Calculated properties

Calculations on O₉Si₄Tl₂ in P6₃/m with HSE06 hybrid DFT yield a theoretical smallest direct gap of 4.48 eV.

With r2SCAN meta-GGA, we obtain for PdSn in Pnma a mean atomic volume of 19.5 Å³ per atom. Measurements on it find a volume of 18.74 Å³/atom (diffraction).